Calculated properties

* HfNbC2 in P4/mmm: r2SCAN C13 122.6 GPa, C33 595.6 GPa, C44 190.6 GPa, Drude ħω_p (rms average over x, y and z) 6.179 eV, bare in-plane plasma frequency ωp,ab 5.932 eV, Drude plasma frequency for light polarized along c 6.645 eV
* In4SbN3 in P-43m: PBEsol polycrystalline longitudinal sound velocity 4.338 km/s, transverse elastic wave velocity in the polycrystal 1.898 km/s, Debye temperature (elastic) 237.4 K
* Ga2AlBN4 in P-42m: rev-vdW-DF2 average volume per atom 9.7 Å³ per atom
* tetragonal PbTiO3 in P4mm, +0.8% (001) biaxial strain: PBEsol bulk elastic modulus 84 GPa; vs measured: unstrained PbTiO3 (P4mm): bulk modulus = 81.56 GPa
* calcite LuBO3 in R-3c: LDA average volume per atom 10.9 Å³ per atom; vs measured: volume = 11.31 Å³/atom (diffraction)
* α-Ti in P63/mmc: r2SCAN electronic density of states near the Fermi level (within about 0.2 eV) 0.836 states/eV per atom, Fermi-surface average of vF 3.342 10⁵ m/s
* AlB2-type MgB2 in P6/mmm: PBEsol enthalpy of formation -0.14 eV/atom; vs measured: formation enthalpy = -55.66 kJ/mol (calorimetry)
* antifluorite Li2Te in Fm-3m: PBEsol average volume per atom 22.4 Å³ per atom; vs measured: volume = 22.93 Å³/atom (diffraction)
* hexagonal delafossite YCuO2: PET-OMAD-S (machine-learned potential) lattice thermal conductivity (κxx + κyy + κzz)/3 at 300 K 18.85 W m-1 K-1, κph(300 K) perpendicular to the c axis 15.95 W m-1 K-1, c-axis κ_lat at 300 K 24.66 W m-1 K-1, lattice thermal conductivity (κxx + κyy + κzz)/3 at 300 K with one isotope per element 19.05 W m-1 K-1
* rock-salt CaSe in Fm-3m, at 2 GPa: PBEsol (remark: without LO-TO splitting) highest Γ-point phonon frequency 196 1/cm; vs measured: CaSe (Fm-3m) at ambient pressure: highest zone-centre phonon = 168 cm⁻¹ (single crystal, infrared reflection)
* BaAlSiH in P3m1, [0001] axis strained uniaxially by -1.6%: GLLB-SC calculated minimum direct band gap 1.978 eV
* zinc-blende ZnO, [111] axis strained uniaxially by -3%: SCAN average volume per atom 11.6 Å³ per atom; vs measured: unstrained ZnO (P63mc): volume = 11.90 Å³/atom (298 K, diffraction)
* 3C-SiC in F-43m, [110] axis strained uniaxially by -2%: LDA average volume per atom 9.9 Å³ per atom; vs measured: unstrained SiC (F-43m): volume = 10.35 Å³/atom (diffraction)
* fluorite CdF2, at the lattice parameters of HgF2: optB88-vdW bulk elastic modulus 71 GPa; vs measured: unstrained CdF2 (Fm-3m): bulk modulus = 105.4 GPa (adiabatic)
* CaMg2SbAs in P-3m1, (2,2) superlattice: PBEsol (remark: doubtful) static dielectric constant ε0 16.6
* PtRhCu2 in I-4m2, at the lattice parameters of PtAgCu2: PBE net spin moment 0.23 Bohr magnetons per atom
* Pt2Ga3 in P-3m1: AM05 electronic density of states near the Fermi level (within about 0.2 eV) 0.222 states/eV per atom
* GaBP2 in P-4m2: PBE me* 0.26 m_e
* CaGaSnH in P3m1: PET-OMAD-S (machine-learned potential) bulk elastic modulus 45 GPa
* Pt in Fm-3m: PBEsol electronic density of states near the Fermi level (within about 0.2 eV) 1.756 states/eV per atom, Fermi-surface average of vF 4.396 10⁵ m/s, arithmetic mean of the Voigt and Reuss shear moduli 66.43 GPa, Young's modulus E in the Hill approximation 185.3 GPa, C11 363.9 GPa, C12 257.3 GPa; vs measured: shear modulus = 64 GPa (approximate, depends on sample preparation), Young's modulus = 168 GPa (293 K), C11 = 358 GPa (extrapolated to 0 K), C12 = 251 GPa (fcc)
* RbLuTe2 in R-3m: PBEsol lowest zone-center optical phonon frequency (negative if imaginary) 62.73 1/cm, average electronic part of the relative permittivity 6.944, lattice thermal conductivity (κxx + κyy + κzz)/3 at 300 K 2.163 W m-1 K-1, κph(300 K) perpendicular to the c axis 2.428 W m-1 K-1, c-axis κ_lat at 300 K 1.632 W m-1 K-1, lattice thermal conductivity (κxx + κyy + κzz)/3 at 300 K with one isotope per element 2.183 W m-1 K-1
* rock-salt CdS: PBE calculated VBM–CBM gap 0.21 eV; vs measured: CdS (wurtzite, P63mc): band gap = 2.5 eV (bulk)
* zinc-blende ZnSe in F-43m, at 4 GPa: PBEsol Poisson's ratio νH in the Hill approximation 0.348, polycrystalline longitudinal sound velocity 4.623 km/s, transverse elastic wave velocity in the polycrystal 2.233 km/s, Debye temperature (elastic) 270.2 K; vs measured: ZnSe (F-43m) at ambient pressure: Poisson's ratio = 0.28 (polycrystal, CVD), longitudinal speed of sound = 4.27 km/s (298 K), transverse speed of sound = 2.46 km/s; ZnSe (cubic, F-43m) at ambient pressure: Debye temperature = 270 K (single crystal)
* M'-YTaO4 in P2/c: PET-OMAD-S (machine-learned potential) arithmetic mean of the Voigt and Reuss shear moduli 71.02 GPa, Young's modulus E in the Hill approximation 183.7 GPa, Poisson's ratio νH in the Hill approximation 0.293, polycrystalline longitudinal sound velocity 5.640 km/s, transverse elastic wave velocity in the polycrystal 3.050 km/s, Debye temperature (elastic) 441.4 K; vs measured: YTaO4 (P2/c): Young's modulus = 182 GPa (film, nanoindentation)